DFT results

With r2SCAN, we obtain for Zr8MnNi in C2/m, no. 12 (+1.5% axial strain in the [010] direction) a density of states within about 0.2 eV of the Fermi energy of 1.136 states/eV per atom, an E_strained − E_unstrained of 2.190 meV atom⁻¹ and a uniaxial normal stress (compression negative) of 2.014 GPa. Calculations on PdZnIn4 in P4/mmm, no. 123 with PBEsol yield a density of states within about 0.2 eV of the Fermi energy of 0.356 states/eV per atom, a shear modulus (VRH average) of 26.55 GPa, a Hill-averaged Young's modulus of 70.07 GPa, a second-order elastic constant C11 of 106.2 GPa, a second-order elastic constant C12 of 52.05 GPa and a second-order elastic constant C13 of 46.44 GPa. With PBEsol, we obtain for Ta5Bi in Cmmm, no. 65 a density of states within about 0.2 eV of the Fermi energy of 0.723 states/eV per atom. When Mn3Ge (P63/mmc) is measured, the ordered moment is 2.5 μB (for Mn, roughly, at 100 K, by neutron diffraction, on a powder). With mBEEF, we obtain for Mn3Ge in Pm-3m, no. 221 (under +1.5% shear between [001] and [110]) a density of states within about 0.2 eV of the Fermi energy of 0.856 states/eV per atom, a mean Fermi velocity ⟨vF⟩ of 1.568 10⁵ m/s, a spin polarization near the Fermi level of -77.69 % and a largest atomic spin magnetic moment of 2.381 μ_B. Calculations on ZrNbN in P4/nmm, no. 129 with PBEsol yield a density of states within about 0.2 eV of the Fermi energy of 0.450 states/eV per atom, a shear modulus (VRH average) of 101.9 GPa, a Hill-averaged Young's modulus of 264.1 GPa, a second-order elastic constant C11 of 315.7 GPa, a second-order elastic constant C12 of 176.0 GPa and a second-order elastic constant C13 of 138.8 GPa. Calculations on Hf2Zn3Al3 in Pmmm, no. 47 with MS0 yield a density of states within about 0.2 eV of the Fermi energy of 0.265 states/eV per atom. Calculations on Ti3S3Se2Te in P3m1, no. 156 with r2SCAN+D3(BJ) yield a density of states within about 0.2 eV of the Fermi energy of 0.465 states/eV per atom. Calculations on Sc3InO in Pm-3m with MS1 yield a density of states within about 0.2 eV of the Fermi energy of 0.718 states/eV per atom. With MGGAC, we obtain for Pd2CuGa in P4/mmm, no. 123 ((001)-plane biaxial strain: -0.8%) a density of states within about 0.2 eV of the Fermi energy of 0.184 states/eV per atom and a mean Fermi velocity ⟨vF⟩ of 6.240 10⁵ m/s. Calculations on Nb3B4 in Immm, no. 71 with r2SCAN yield a density of states within about 0.2 eV of the Fermi energy of 0.279 states/eV per atom, a shear modulus (VRH average) of 215.0 GPa, a Hill-averaged Young's modulus of 514.8 GPa, a νH of 0.197, a longitudinal sound velocity vl (polycrystalline) of 8.833 km/s and an aggregate shear-wave velocity VS of 5.426 km/s. With PBEsol, we obtain for YSc2InN in P4/mmm, no. 123 (ε_biax = +3% in the (100) plane, all other strains zero) a density of states within about 0.2 eV of the Fermi energy of 0.508 states/eV per atom, an E_strained − E_unstrained of 24.64 meV atom⁻¹ and an average in-plane stress (tensile positive) of 6.643 GPa. With HSE06, we obtain for SnReS2Se2 in C2/m, no. 12 a density of states within about 0.2 eV of the Fermi energy of 0.151 states/eV per atom and a spin polarization near the Fermi level of 40.14 %.